First-principles data

Formula, Symmetry, Theory, Result, experiment
C18H20N4, P-1, r2SCAN+rVV10, nearest neighbours (C–H) 1.08 Å; nearest neighbours (C–N) 1.27 Å, -
La2Rh4Ge3As, P-4m2, r2SCAN, field gradient Vzz (La) -2.49 ×10²¹ V/m²; field gradient's asymmetry (La) 0.49; quadrupole coupling size (La) 12.4 MHz; highest NQR line (La) 2.59 MHz; field gradient Vzz (As) -9.06 ×10²¹ V/m²; field gradient's asymmetry (As) 0.00, -
UPtSn, F-43m, r2SCAN, volume 24.7 Å³/atom, volume 24.14 Å³/atom (diffraction)
ScTi5C6 (scandium titanium carbide), C2/m, r2SCAN, formation energy -0.86 eV/atom, -
SmPd2As2 (samarium palladium arsenide), I4/mmm, r2SCAN, interband ε2 (0.5 eV) 39; interband ε2 (0.75 eV) 39; interband ε2 (1 eV) 34; interband ε2 (1.25 eV) 26; interband ε2 (1.5 eV) 19; interband ε2 (2 eV) 13, -
ThPd intermetallic, Pnma, r2SCAN, elastic constant (C11) 121 GPa; elastic constant (C12) 91.4 GPa; elastic constant (C13) 91.4 GPa; elastic constant (C22) 133 GPa; elastic constant (C23) 103 GPa; elastic constant (C33) 132 GPa, -
Y6SbP3Se2, C2/m, r2SCAN, computed band gap 0.00 eV, -
La2CoPt intermetallic, Amm2, r2SCAN, states at the Fermi level 0.58 per eV per atom, -
CuSc6Se3S2, C2/m, r2SCAN, volume 19.3 Å³/atom, -
Mg2AuIn8 intermetallic, P4/mmm, r2SCAN, volume 24.2 Å³/atom, -
La2Rh5Ga4 intermetallic, Fmmm, r2SCAN, mean Bader charge (La) 1.61 e; mean Bader charge (Rh) -0.84 e; mean Bader charge (Ga) 0.25 e, -
Hf4NbZn3 intermetallic, P4/mmm, r2SCAN, volume 18.4 Å³/atom, -
LaRh2Ga intermetallic, Pmmn, r2SCAN, mean Bader basin volume (La) 21.6 Å³; mean Bader basin volume (Rh) 20.5 Å³; mean Bader basin volume (Ga) 15.0 Å³, -
Co2As (cobalt arsenide), Fm-3m, r2SCAN, plasma frequency 5.43 eV; rms Fermi velocity 5.29 ×10⁵ m/s; resistivity times mean free path 8.92 ×10⁻¹⁶ Ω m², -
Fr2Mg2S3 (francium magnesium sulfide), C2/m, r2SCAN+rVV10, hole mass (along b) 0.97 m_e; hole mass (at 16° from the normal to the ab plane) 19 m_e; hole mass (at 16° from a) 35 m_e, -
Ca3Rh2Ga4 intermetallic, C2/m, r2SCAN, formation energy -0.66 eV/atom, -
Ti3SiN4, Pm-3m, r2SCAN, permittivity at 633 nm (ε1) -12; permittivity at 633 nm (ε2) 7.3, -
Sr3In9Ga2 intermetallic, Immm, r2SCAN, states at the Fermi level 0.33 per eV per atom, -
CsYCoSe3, Cmcm, HSE06, computed band gap 2.22 eV, -
La5Ag, P4/mmm, r2SCAN, reflectance (450 nm) 65 %; reflectance (550 nm) 62 %; reflectance (633 nm) 62 %; reflectance (650 nm) 63 %, -
Ba2TaO4 (barium tantalum oxide), I4/mmm, r2SCAN, states at the Fermi level 0.29 per eV per atom, -
Ir2CuZn5 intermetallic, I4/mmm, r2SCAN, computed band gap 0.00 eV, -
AgBS2, I-42d, GW (G₀W₀@r2SCAN), computed band gap 3.18 eV, -
Y2Au3Ga6 intermetallic, P-62m, r2SCAN, nearest neighbours (Au–Ga) 2.49 Å; nearest neighbours (Y–Au) 3.21 Å, -